Simulation summary

formula; space group; case; functional; remark; result; experiment
K2AuGaF6 (potassium gold gallium fluoride); C2/m; -; HSE12s; -; calculated band gap 5.0 eV; -
Al3B3P4As2; P3m1; -; PET-OMAD-S (machine-learned potential); -; "elastic constant C44 48.82 GPa; Poisson's ratio (Hill average) 0.266; Vickers hardness (empirical estimate) 8.306 GPa; longitudinal speed of sound in a polycrystal 7.290 km/s; transverse speed of sound in a polycrystal 4.114 km/s; elastic Debye temperature 535.4 K"; -
Cs2NbI6 (cesium niobium iodide); Fm-3m; -; PET-OMAD-S (machine-learned potential); -; "longitudinal speed of sound in a polycrystal 2.033 km/s; transverse speed of sound in a polycrystal 1.171 km/s; elastic Debye temperature 113.1 K"; -
FeZn5; Cmmm; -; PET-OMat-S (machine-learned potential); without LO-TO splitting; top optical phonon 212 cm⁻¹; -
HgGaCl4 (mercury gallium chloride); P-1; +2.4% uniaxial strain along [100], other dimensions held; HSE06+D3; -; "mean distance to the nearest neighbour 2.238 Å; shortest distance from Hg to its first shell of neighbours 2.497 Å; longest distance from Hg to its first shell of neighbours 2.574 Å"; -
Na3BrI2; Cc; -; PBEsol+D3(BJ); doubtful: it includes the strain energy of another functional's geometry; energy relative to the Imm2 order -0.729 meV/atom; -
La-Zn-Mg compound La4Zn2Mg; R-3m; on the lattice of La4Zn2Al; WC; -; density of states within about 0.2 eV of the Fermi level 1.225 states/eV per atom; -
Zn-Sn-Bi compound ZnSnBi2; P4/mmm; -; PET-OMat-S (machine-learned potential); without LO-TO splitting; top optical phonon 78 cm⁻¹; -
Ga3NAs2; P3m1; -; PET-OMat-S (machine-learned potential); -; energy of formation -0.1 eV per atom; -
KCrS2O8; P-3; -; r²SCAN; -; energy of formation -1.9 eV per atom; KCrS2O8 (phase not stated): formation enthalpy = -562 kcal/mol (298 K)
Pd-Cu-Sn compound Pd4Cu3Sn2; C2/m; +1% biaxial strain in the (100) plane; SevenNet-l3i5 (machine-learned potential); -; "energy relative to the unstrained cell 1.528 meV/atom; mean in-plane stress, positive in tension 1.584 GPa"; -
ordered Ba0.5Sr0.5TiSn2O6; I4mm; +2% biaxial strain in the (001) plane, other dimensions held; r²SCAN; -; calculated band gap 1.6 eV; -
In2Si; Fm-3m; -; vdW-DF-cx; without LO-TO splitting; top optical phonon 185 cm⁻¹; -
inverse Heusler CoFe2Ge; -; -; MS-B86bl; doubtful: it includes the strain energy of another functional's geometry; energy of formation -0.2 eV per atom; -
LaBi2O4Cl; P4/mmm; -0.5% biaxial strain in the (001) plane; HISS; -; "onset of strong absorption (10 per μm) 4.638 eV; reflectance at 589 nm 14.38 %; refractive index at 589 nm 2.221; extinction coefficient at 589 nm 0.000; refractive index at 193 nm 3.007; extinction coefficient at 193 nm 1.026"; -
ordered Y3Sc0.5Al0.5N4; P2/m; -; GW (G0W0@HSE06); -; "calculated smallest direct gap 1.171 eV; median energy of the optical transitions 6.086 eV"; -
CuAu-ordered copper indium sulfide; -; -; rMS-RPBEl; -; volume 22 Å³ per atom; CuInS2 (I-42d): volume = 21.04 Å³/atom (diffraction)
Pt-Cu compound Pt3Cu7; Amm2; -; GGA-PBEsol; -; density of states within about 0.2 eV of the Fermi level 0.522 states/eV per atom; -
Co11Si5 (cobalt silicide); Pm-3m; -; MACE-MPA-0 (machine-learned potential); -; energy of formation -0.3 eV per atom; -
Pb5Mg2S5Se2; Cm; -2% uniaxial strain along [010]; HSE; -; calculated smallest direct gap 1.292 eV; -
alpha-niobium dioxide; -; at 1.5 GPa; GGA-PBEsol; -; volume 12 Å³ per atom; NbO2 (I41/a) at ambient pressure: volume = 11.72 Å³/atom (diffraction)
TaCuSi (tantalum copper silicide); P6_3/mmc; -; HSE12s; -; lowest optical phonon at the zone centre (negative if imaginary) 124.2 cm⁻¹; -
C3H20N4Se10; Fmm2; -; HSE06+D3(BJ); -; mean electron mass 0.93 electron masses; -
ordered Hf1.5Zr0.5P2O; Amm2; -; HSE; -; density of states within about 0.2 eV of the Fermi level 0.101 states/eV per atom; -